First-principles data

rocksalt SrTe (Fm-3m, No. 225) by B3LYP => calculated widest DOS gap near the Fermi level E_F 3.084 eV, calculated energy separation between the highest filled and lowest empty states 3.084 eV; vs measured: smallest direct gap 3.6 eV (optical spectroscopy)
orthorhombic cobalt nickel silicide (Co2NiSi6) (Immm, No. 71) by WC => N(E) within ~0.2 eV of E_F 0.209 states/eV per atom
rhombohedral Hf2CN (R-3m, No. 166), Mo atom occupying a Hf lattice site (next to 3 C and 3 N), under -0.5% of biaxial strain in the (0001) plane ({111} on the underlying cubic axes), 1 in 16 by PBEsol => substitution energy 2.6 eV
trigonal Ga2CO (P3m1, No. 156) by PBEsol => lattice parameter along the a axis 3.301 Å, lattice parameter c 5.224 Å
AgPb (Pm-3m), (110) surface, 10.4 Å film by PET-OMat-S (machine-learned potential) => surface energy γ 0.3 J/m²
Pd2Pt2TeSe3S4, sheet by RPBE (remark: doubtful) => ionization potential (IP) 4.9 eV
hcp Ru(0001) surface, 12.9 Å film by r2SCAN+rVV10 => N(E) within ~0.2 eV of E_F 0.950 states/eV per atom
Ga6Te3SeS2, sheet by PET-MAD-S 1.6 (machine-learned potential) => max. Γ phonon freq. (computed cell) 311.2 cm-1
InGa2AsSb2 (P3m1), (11-20) surface, 8.8 Å film by r2SCAN+D4 => ionization potential (IP) 4.9 eV
monoclinic iridium platinum silicide (IrPtSi2) (P21/m, No. 11) by PBE (remark: doubtful: it includes the strain energy of another functional's geometry) => ΔH_f -0.7 eV atom⁻¹
LiNbO3-type LiTaO3, neutral O vacancy, 40-atom cell by mBJ => calculated widest DOS gap near the Fermi level E_F 3.177 eV, calculated energy separation between the highest filled and lowest empty states 1.538 eV; vs measured: undoped LiTaO3 (R3c): band gap 4.53 eV (powder, diffuse reflectance)
monoclinic hafnium titanium oxide (HfTiO4) (C2/m, No. 12), (100)-oriented surface, 12.1 Å film by PBEsol => surface energy γ 0.9 J/m²
rhombohedral bismuth iron aluminum oxide (Bi2FeAlO6) (R3, No. 146), Zn atom occupying a Fe lattice site, 1 in 4 by PBEsol+U (remark: not the ground state) => total magnetization of the cell 14.01 μ_B, maximum spin magnetic moment on a single atom 4.101 μ_B
monoclinic barium tungsten oxide (BaWO4) (C2/c, No. 15), Cl atom occupying an O lattice site, 1 in 16 by PBEsol (remark: doubtful: it relaxed to a cell whose proportions differ from the given one's by over 8%) => substitution energy 3.2 eV
rhombohedral In5P2As3(11-20) surface (R3m, No. 160), 8.5 Å film by LDA => electron affinity χ 4.1 eV
monoclinic scandium aluminum nitride (Sc3AlN4) (C2/m, No. 12), (010)-oriented surface, 7.7 Å film by r2SCAN => average nearest-neighbour interatomic distance 2.040 Å, film thickness (nucleus to nucleus) 6.161 Å, closest atom–atom distance 1.874 Å